DFT results

## D022 VPt3
SCAN+rVV10 results
magnetic moment: 0.2 μB per atom
experimental value: saturation moment per atom 0.025 μB (4.2 K, high-field magnetization to 150 kOe)